lithium strontium germanate (space group I-42m)
functional: DFT-HSE06
calculated bandgap energy: 6.1 eV

Ag2Re4O13 (space group I4/mmm)
functional: DFT-r2SCAN
average volume per atom: 12 Å³ per atom

LuVGe (space group I4/mmm)
functional: DFT-r2SCAN
formation energy from the elements: -0.6 eV per atom

LiCrTcO4 (space group Pc)
functional: r2SCAN+U
magnetic moment: 0.0 Bohr magnetons per atom

Na3AsF6 (space group Aem2)
functional: DFT-r2SCAN
magnetic moment: 0.0 Bohr magnetons per atom

silver pertechnetate (space group I-42m)
functional: DFT-HSE06
calculated bandgap energy: 2.4 eV

SmZn3 (space group Cmcm)
functional: DFT-PBE
shear modulus: 17.4 GPa
modulus of elasticity: 48 GPa

BaZnSiS4 (space group Ama2)
functional: r2SCAN+rVV10
formation energy from the elements: -1.4 eV per atom

La5V4N10 (space group I4/mmm)
functional: DFT-PBE
crystal density: 6.54 g/cm3
E_hull (compound itself excluded from the hull): 47 meV/atom
atomisation energy per atom: 6.25 eV per atom
density of states at the Fermi energy: 0.17 per eV per atom

tungsten sulfoselenide (space group R3m)
functional: r2SCAN+D4, harmonic
r2SCAN frequency of the lowest optical mode at Γ (negative values denote imaginary frequencies): 205 cm^-1
highest optical phonon frequency at the Gamma point calculated with r2SCAN without LO/TO splitting: 423 cm^-1
r2SCAN minimum phonon frequency ω_min over cell-doubling modes (< 0 if imaginary): 22 cm^-1
r2SCAN most negative phonon frequency (0 if no imaginary modes): 0 cm^-1
highest r2SCAN phonon frequency: 423 cm^-1
mean phonon wavenumber at the r²SCAN level: 236 cm^-1
experimental value: WSeS (Janus 2H-type monolayer, P3m1): highest zone-centre phonon 423 cm⁻¹ (monolayer, 10 K, Raman)

GdFeO3-type YTiO3
functional: r2SCAN+rVV10
largest atom-resolved magnetic moment: 0.64 μ_B
net magnetization: 0.20 T
energy advantage of parallel spin alignment over the best alternative arrangement: 10.5 meV per magnetic atom
experimental value: ordered moment 0.753 μB (for Ti, 2 K, neutron powder diffraction), saturation moment per atom 0.16 μB (orthorhombic GdFeO3-type perovskite, single crystal, magnetometry)

VReF6 (space group R-3)
functional: DFT-PBE
largest atom-resolved magnetic moment: 1.96 μ_B
net magnetization: 0.00 T

CrVTeBr3 (space group Pm)
functional: r2SCAN+U+rVV10
remark: the magnetic order is undecided
magnetic moment: 1.0 Bohr magnetons per atom

CaMgSn2N4 (space group R-3m)
functional: DFT-HSE06
calculated bandgap energy: 2.9 eV

Cu3GaTiSe4 (space group P-43m)
functional: HSE06, on r2SCAN's cells
HSE06 bandgap pressure coefficient dE_g/dP: -121.0 meV per GPa

Sr2Mn2BiAs3 (space group Pm)
functional: DFT-r2SCAN
largest atom-resolved magnetic moment: 3.98 μ_B
net magnetization: 0.00 T
energy advantage of parallel spin alignment over the best alternative arrangement: -407 meV per magnetic atom